{"formula": "Sr2Al2O5", "sg": "Ima2", "xc": "r2SCAN", "bulk modulus [GPa]": 140}
{"formula": "Mg5Sb4O15", "sg": "P1, No. 1", "xc": "r2SCAN", "bulk modulus [GPa]": 161}
{"formula": "CuNi4O5", "sg": "C2/m", "xc": "r²SCAN+U", "bulk modulus [GPa]": 206}
{"formula": "Ba2V2O5", "sg": "P4/mmm, No. 123", "xc": "r2SCAN", "bulk modulus [GPa]": 127}
{"formula": "ordered NiGe0.875Si0.125", "sg": "Pm, No. 6", "xc": "r2SCAN", "bulk modulus [GPa]": 153}
{"formula": "ZrSnO4", "sg": "P2/c, No. 13", "xc": "PBEsol", "bulk modulus [GPa]": 169}
{"formula": "Sc9Bi5O5", "sg": "P4/n", "xc": "r²SCAN+rVV10", "bulk modulus [GPa]": 89}
{"formula": "CsDyCdSe3", "sg": "Cmcm, No. 63", "xc": "r2SCAN", "bulk modulus [GPa]": 25}
{"formula": "K6Mo2O9", "sg": "P-3m1, No. 164", "xc": "r2SCAN", "bulk modulus [GPa]": 28}
{"formula": "Y3AsS3", "sg": "Pm-3m, No. 221", "xc": "r2SCAN", "bulk modulus [GPa]": 80}
{"formula": "PtCuSi2", "sg": "P21/m", "xc": "r2SCAN", "bulk modulus [GPa]": 154}
{"formula": "V3S", "sg": "I-42m, No. 121", "xc": "r2SCAN", "bulk modulus [GPa]": 213}
{"formula": "NaLa2FeO6", "sg": "P21/c, No. 14", "xc": "r²SCAN+rVV10", "bulk modulus [GPa]": 116}
{"formula": "Ba3PO2N2H", "sg": "Pnma, No. 62", "xc": "r2SCAN", "bulk modulus [GPa]": 71}
{"formula": "Nb20Co3Pt6Al", "sg": "Pm", "xc": "r2SCAN", "bulk modulus [GPa]": 209}
{"formula": "Ra6Pt2Se", "sg": "C2/m, No. 12", "xc": "r2SCAN", "bulk modulus [GPa]": 14}
{"formula": "LiEuAs", "sg": "Pnma, No. 62", "xc": "r2SCAN", "bulk modulus [GPa]": 43}
{"formula": "Ca2TiSiO6", "sg": "P21/c, No. 14", "xc": "r2SCAN", "bulk modulus [GPa]": 216, "experimental value": "Ca2TiSiO6 (Fm-3m): bulk modulus 188 GPa (ultrasonic interferometry)"}
{"formula": "LaCoGe", "sg": "P213", "xc": "r2SCAN", "bulk modulus [GPa]": 93}
{"formula": "beta-monocalcium silicate", "sg": "P-1, No. 2", "xc": "r2SCAN", "bulk modulus [GPa]": 103, "experimental value": "CaSiO3 (perovskite, Pm-3m): bulk modulus 236 GPa (X-ray diffraction compression)"}
{"formula": "Rb3Ti8N12", "sg": "P-3m1", "xc": "r2SCAN", "bulk modulus [GPa]": 132}
{"formula": "LiSr3NH4", "sg": "I4/mcm", "xc": "r2SCAN", "bulk modulus [GPa]": 44}
{"formula": "B3AsO6", "sg": "C2", "xc": "r²SCAN+rVV10", "bulk modulus [GPa]": 61}
{"formula": "Bi12RuO20", "sg": "R3, No. 146", "xc": "r2SCAN", "bulk modulus [GPa]": 45}